DFT results

1. B₃N₂P [I4̄m2, #119], -1.6% uniaxial strain along [110]: r2SCAN mean atomic volume 7.6 Å³ per atom
2. CsRbGeCl4 [I4mm], +2% uniaxial strain along [110]: HSE06 computed E_g 2.31 eV
3. Na₂GeN₂ [I4/mmm, #139]: HSEsol min. optical phonon freq. at Γ (imag. as negative) 96.70 cm-1
4. ordered HfS₀.₅Se₁.₅ [P1̄, #2]: r2SCAN+rVV10 min. optical phonon freq. at Γ (imag. as negative) 53.95 cm-1
5. HfSrF₆ [Fm3̄m, #225], started as R-3: r2SCAN (remark: without LO-TO splitting) top zone-centre optical mode 629 cm-1
6. MgCa₂PAs [Cmc2₁, #36]: LDA formation energy from the elements -1.13 eV per atom
7. TiNbSi2 [C2/m]: MS-B86bl mean atomic volume 15.2 Å³ per atom
8. SnSi₆C [P3m1, #156], at 10 GPa: mBEEF density of states N(E) averaged over approximately E_F ± 0.2 eV 0.152 states/eV per atom
9. TaKP₂ [I4̄2d, #122]: vdW-DF2 (remark: without LO-TO splitting) top zone-centre optical mode 453 cm-1
10. defect stannite zinc selenogallate: PBEsol mean atomic volume 23.4 Å³ per atom
11. Mo₂SiP [Pmn2₁, #31]: PBEsol θ_D from the mean sound velocity 566.0 K
12. CuAuCa₄ [I422, #97], +2% biaxial strain in the (001) plane: r2SCAN+SOC mean atomic volume 29.6 Å³ per atom
13. Ag₂GeSiS₄ [Fmm2, #42]: LDA computed E_g 0.89 eV
14. TiSrBaTe₄ [P2₁/m, #11]: HSE06 mean atomic volume 37.3 Å³ per atom
15. CuZnBa₄O₆ [C2/m, #12]: r2SCAN+rVV10 max. atomic spin moment m_s 0.565 μB
16. MnNi3Ga2 [P-3m1], -1.5% biaxial strain in the (0001) plane: MS-PBEl total magnetic moment per atom 0.73 μB/atom
17. Mg5O2Te3 [I-4m2]: LDA (remark: doubtful: it includes the strain energy of another functional's geometry) formation energy from the elements -1.48 eV per atom
18. InSiO3 [P-31m]: PBEsol bulk elastic modulus 124 GPa
19. AlHgSBr [P3m1, #156]: rVV10 c13 7.41 GPa, c33 29.34 GPa, c44 4.43 GPa, Hill-averaged Poisson ratio 0.293
20. ZnCN2 [R-3m], -0.8% biaxial strain in the (11-20) plane: B3LYP computed E_g 3.63 eV [experiment: unstrained ZnCN2 (I-42d): band gap 4.32 eV (indirect gap)]
21. MgBi2HfO6 [R3]: SevenNet-0 (machine-learned potential) mean atomic volume 13.8 Å³ per atom
22. Mn₆N [P3̄1m, #162]: RPA@r2SCAN formation energy from the elements -0.12 eV per atom
23. ZnYLaCa [I4/mmm, #139]: PBEsol min. optical phonon freq. at Γ (imag. as negative) 60.52 cm-1
24. zirconium(IV) selenide [R3̄m, #166], +1.5% biaxial strain in the (0001) plane, other dimensions held: BEEF-vdW computed E_g 0.62 eV [experiment: unstrained ZrSe2 (1T, P-3m1): band gap 1.2 eV]
25. Cd₂Pb₂SeSTe₂ [Pm, #6]: LDA computed E_g 0.00 eV
26. FeSeS [Pmn21]: PET-OMat-S (machine-learned potential) (remark: without LO-TO splitting) top zone-centre optical mode 399 cm-1
27. LaHS₂ [P2₁/m, #11], -1% uniaxial strain along [100]: HSE06 cell parameter a 5.498 Å, lattice constant b 4.516 Å, lattice constant c 7.585 Å, crystal density 3.795 g cm⁻³, average nearest-neighbor distance 2.105 Å, shortest bond length from H to its first coordination sphere 1.341 Å
28. sodium tetrathioarsenate [Pmn2₁, #31]: r2SCAN static relative permittivity 5.5
29. rock-salt magnesium selenide: WC mean atomic volume 20.3 Å³ per atom
30. Ga₃AsSb₂ [P3m1, #156]: PET-OMAD-S (machine-learned potential) mean atomic volume 26.6 Å³ per atom
31. zinc-blende Si₀.₅Ge₀.₅ [F4̄3m, #216], +0.5% uniaxial strain along [110]: GFN1-xTB (tight binding) elastic strain energy 0.153 meV atom⁻¹, uniaxial stress (tension positive) 0.519 GPa
32. BiK₂F₆ [P3̄m1, #164]: PBEsol (remark: doubtful: the average over energy may be far from the value at the Fermi level itself, and can even change the other way) density of states N(E) averaged over approximately E_F ± 0.4 eV 0.277 states/eV per atom